Computed values

[r2SCAN meta-GGA] Nb3C2O2 in R-3m: density = 6.78 g/cm³, energy above competing phases = 113 meV/atom, cohesive energy = 7.19 eV/atom, states at Fermi level = 0.47 per eV per atom
[our DFT code (PBE)] Ti Σ7(21-30) with two Ca: boundary energy = -0.498 J/m², segregation energy = -1.27 eV per solute
[HSE06 hybrid DFT] lead copper iodide (PbCuI3) in P3m1: theoretical band gap = 2.11 eV
[VASP (r2SCAN)] GaP containing 5×10¹³ Mg atoms/cm³ and strained by +0.6% (remark: the next with an even envelope): splitting to the next level = 33.3 meV
[VASP (PBE, rigid bands)] 2.2% tensile-strained H/Ge1Si3/CH3 (7.5E12 electrons/cm²): Stark shift of the gap = 111 meV
[our DFT code (r2SCAN)] germanium-doped BP containing 15 mol% BAs, with a dopant concentration of 10^20.4 cm⁻³, grown at 725 °C and anion share 0.6: acceptor level = 0.0859 eV
[our DFT code (PBE-D3)] Zn-ZIF (2-Br, 4-Br, 5-Br): stiffness under even strain = 11.4 GPa, static permittivity = 2.70, largest sphere that fits = 9.49 Å
[B3LYP-D3(BJ) saddle energies with OrbMol vibrations in Eyring rates] HF in the presence of O=C(O)C(Cl)(Cl)Cl at 1500 Pa and 220 °C (remark: the pressure is the additive's, beside 1,000 Pa of HF): helper's share of the nitride's rate = 0.89, log10 of the nitride's etch rate in nm/min = -2.13, log10 of the selectivity for nitride = 4.22
[r2SCAN+rVV10] SrLaSbTe in P4/mmm: energy of formation = -1.73 eV per atom
[RPBE] Pt/Rh(111) under +1% strain at 150 °C and 10000 Pa: lowest exchange energy with the second layer = 0.43 eV, barrier of O + H = 0.86 eV, barrier of OH + H = 0.23 eV
[G0W0@r2SCAN] InSbO4 in P21/c: theoretical band gap by G0W0 = 3.27 eV
[r2SCAN meta-GGA] thorium antimonide (ThSb) in Pm-3m, (110) surface: work function = 3.51 eV
[r2SCAN+rVV10] adamite (Zn2(AsO4)(OH)): volume = 11.7 Å³ per atom [experimental value: volume 11.88 Å³/atom (diffraction)]
[r2SCAN meta-GGA] TbFe2Si2 in I4/mmm, (001) surface: work function = 2.48 eV
[VASP (PBEsol)] ZnTe grown in a hydrogen ambient (10^0 bar, 320 °C, anion share 0) with N at a doping level of 10^17.5 cm⁻³ (remark: an upper limit): log10 of the compensating charge per cm³ = 12
[DFT (PBE)] KTiO2 in R-3m: volume = 12.8 Å³ per atom
[r2SCAN+rVV10] potassium zinc arsenide (KZnAs) in P4/nmm: energy of formation = -0.56 eV per atom
[r2SCAN meta-GGA] SmCu4Al8 in I4/mmm: volume = 15.1 Å³ per atom
[HSE06 hybrid DFT] sulvanite-type Cu3VTe4: theoretical band gap = 1.10 eV
[optB86b-vdW] Mg2OCl2 in R-3m: volume = 16.2 Å³ per atom
[HSE06 hybrid DFT] scheelite SrWO4 in I41/a: theoretical band gap = 6.06 eV
[r2SCAN+rVV10] intermetallic Au2InGa2Sn in R3m: density = 9.86 g/cm³, energy above competing phases = 46 meV/atom, cohesive energy = 3.46 eV/atom, states at Fermi level = 0.33 per eV per atom
[our DFT code (PBEsol)] Si: silicon with 1 Cu and 1 Li added, in charge state +1, structure 2d4bb4: energy from the start = -1.00 eV
[HSE06 hybrid DFT] CsBeBN2 in P1: theoretical band gap = 2.69 eV